First-principles data

B2O3 in P61 / r2SCANh / V/N: 7.1 Å³/atom [expt.: B2O3 (P3121): volume = 9.05 Å³/atom (diffraction)]
Mo8O21 in C2 / r2SCAN+U / incompressibility: 51 GPa
YScO3 in P6_3cm / r2SCAN / V/N: 13.4 Å³/atom
CrGeTe3 in R-3 / r2SCAN+rVV10 / incompressibility: 30 GPa [expt.: bulk modulus = 48 GPa (298 K, Birch-Murnaghan fit with pressure derivative 4, high-pressure XRD)]